formula  space group  system  method  remark  calculated smallest direct gap [eV]  observed
antimony triiodide  -  nanosheet  DFT-PBEsol  -  2.337  -
wurtzite CdSe  P63mc  -  hybrid DFT (HSE06)  -  1.626  band gap = 1.7 eV (hexagonal)
Ga₂PBr  P6̄m2, no. 187  -  rev-vdW-DF2  -  0.734  -
m-lithium zirconate  -  -  hybrid DFT (HSE06)  -  5.576  smallest direct gap = 5.5 eV (powder, UV-vis diffuse reflectance)
Al2PAs  P3m1  -  hybrid DFT (HSE06)  -  2.640  -
2H-copper indium oxide  P6₃/mmc, no. 194  -  PW91  -  0.765  -
rhombohedral germanium telluride  -  -1.2% uniaxial strain parallel to [0001]  HSE06@PBE  doubtful: the step to a band edge, which was taken from another method's bands, may not hold here  0.697  -
Pb₂Hg₃Te₅  I4̄m2, no. 119  -  DFT-PBEsol  -  0.495  -
SnPBr  P3m1  -  HSE06@PBE  -  1.764  -
CsLiSe₂  P6₃/mmc, no. 194  -  HSE06@PBE  -  2.348  -
Sn2Zn3O5  Imm2  -  AM05  -  2.110  -
Ca3GeS  Imma  -  HSE06@PBE  -  1.204  -
K₂TaNbO₆  R3m, no. 160  -  HSE06@PBE  -  3.857  -
Mg₂CdPAs  P3m1, no. 156  -  PBE0@PBE  -  1.693  -
CuGaSiO₄  C2/m, no. 12  -  hybrid DFT (HSE06)  -  1.540  -
ruthenium diselenide  Pa3̄, no. 205  -  hybrid DFT (HSE06)  -  1.273  -
ScAlN2  R-3m  +1% biaxial strain in the (11-20) plane  DFT-PBE  -  2.542  -
AgAl₅Se₈  F4̄3m, no. 216  -  RPBE  -  0.279  -
B₂NP  Cm, no. 8  -1.5% biaxial strain parallel to (001)  HSE06@PBE  -  2.001  -
rock-salt BaSe  Fm-3m  -  PW91  -  2.190  smallest direct gap = 3.66 eV (NaCl type, single crystal, 2 K, direct gap at X point)
Na₂BiNbO₆  R3, no. 146  in the unit cell of Na₂TaNbO₆  DFT-PBEsol  doubtful  1.898  -
SrPbTi2O6  P4/mmm  on the lattice of SrPbHf2O6  optB88-vdW  -  1.657  -
PtS-type platinum(II) oxide  -  -  hybrid DFT (HSE06)  -  0.947  -
calcium fluoride  Fm3̄m, no. 225  +3% uniaxial strain parallel to [001]  GW (G0W0 from PBE)  -  10.79  unstrained CaF2 (Fm-3m): smallest direct gap = 12.1 eV (far-UV reflectance)
2H-tungsten diselenide  -  at a pressure of 6 GPa  DFT (r2SCAN)  -  1.771  WSe2 (P63/mmc) at ambient pressure: smallest direct gap = 1.69 eV (0 K, reflectance of the A exciton)
TiSn3S7Se  P3m1  -1.5% uniaxial strain along [11-20]  DFT (LDA)  doubtful: the gap is so narrow that the bands may be crossed or inverted  0.196  -
InOBr  Pmmn  -  GW (G0W0 from PBE)  -  3.690  -
MgCdHg₃ZnTe₆  P1, no. 1  -  DFT (r2SCAN)  -  0.569  -
zirconium germanate  P4̄m2, no. 115  -  GW (G0W0 from PBE)  -  2.047  -
InAlP2  P-4m2  +1% uniaxial strain along [001]  PBEsol+D3(BJ)  -  1.740  In0.5Al0.5P (zincblende random alloy, F-43m): smallest direct gap = 2.6 eV (film, low-temperature optical absorption)
Se  P3121  -0.8% biaxial strain in the (0001) plane  PBE+D3  -  0.540  unstrained Se (P3221): smallest direct gap = 1.95 eV (at an unstated temperature)
pyrite-type CdS₂  -  -  DFT-PBEsol  -  1.512  -